Computed values

* Al2In2PAs3(0 1 0) surface (space group Cm), 8.2 Å film: PBE0@PBE calculated E_g 2.47 eV
* MoVC(1 0 0) surface (space group I-4m2), 4.2 Å film: PBEsol calculated E_g 0.00 eV [measured: bulk MoVC (hexagonal): band gap 0 eV (a metal, no gap)]
* CsCl-type potassium iodide(1 1 0) surface, 12.3 Å film: HSEsol calculated E_g 3.94 eV [measured: bulk KI (rocksalt, Fm-3m): band gap 6.0 eV]
* α-germanium selenide (space group Pnma), two-dimensional crystal, 2 layers: HSE06@PBE calculated E_g 1.62 eV [measured: GeSe (Pnma): band gap 1.26 eV (nanostructure, 4 layers, diffuse reflectance)]
* AlInSc2N4(11-20) surface (space group P3m1), 3.5 Å film: HSEsol calculated E_g 2.78 eV
* BiBaO2Br (space group I4mm): PBEsol calculated E_g 1.74 eV
* cubic titanium hydride(1 1 1) surface, 10.2 Å film: LDA calculated E_g 0.00 eV [measured: bulk TiH2 (Fm-3m): band gap 0 eV (metallic, no gap)]
* InGa2Al2Sb5 (space group R3m), (11-20) surface, 8.9 Å film: LDA calculated E_g 0.74 eV
* PtSnS4 (space group P2/m): PBEsol calculated E_g 0.64 eV
* NiAs-type vanadium phosphide(10-10) surface (space group P6_3/mmc), 13.4 Å film: rev-vdW-DF2 calculated E_g 0.00 eV
* ZrO2 (space group Pnma), (010) surface, 6.8 Å film: PBEsol calculated E_g 3.50 eV [measured: bulk ZrO2 (phase not stated): band gap 5.8 eV (indirect)]
* SnGeO4 (space group Cmmm): PBEsol calculated E_g 0.96 eV
* CaAs3 (space group C2/m): TPSS calculated E_g 0.00 eV [measured: CaAs3 (triclinic CaP3-family structure, P-1): band gap 0.17 eV (single crystal, magneto-infrared reflectivity)]
* Na3VO4 (space group I-42m), (100) surface, 10.0 Å film: PBEsol calculated E_g 2.79 eV
* HfSSe (space group P3m1), two-dimensional crystal, 3 layers: PBE+D3(BJ) calculated E_g 0.60 eV
* NbSSe (space group P6_3mc), two-dimensional crystal, 1 layer: LDA calculated E_g 0.00 eV
* Na4ZrCO6 (space group C2), (100) surface, 14.0 Å film: HSE06@PBE calculated E_g 4.39 eV
* low quartz (silica): LDA calculated E_g 5.60 eV [measured: band gap 9.0 eV (quartz, approximate)]
* 2H-indium arsenide(10-10) surface, 15.1 Å film: TPSS calculated E_g 0.44 eV [measured: InAs (wurtzite, P63mc): band gap 0.48 eV (nanostructure, 10 K, polarized photocurrent spectroscopy)]
* Al4GaAsSb4 (space group P1): r2SCAN calculated E_g 1.12 eV
* Sn3HfS8 (space group C2/m): rev-vdW-DF2 calculated E_g 0.54 eV
* Bi2Sb2SeTe2S3, sheet: PBE0@PBE calculated E_g 1.38 eV
* litharge (lead(II) oxide), two-dimensional crystal, 3 layers: RPBE calculated E_g 1.80 eV [measured: bulk PbO (tetragonal, P4/nmm): band gap 1.9 eV (indirect)]
* Zr2HfN3(1 0 0) surface (space group C2/m), 20.6 Å film: PBE calculated E_g 0.00 eV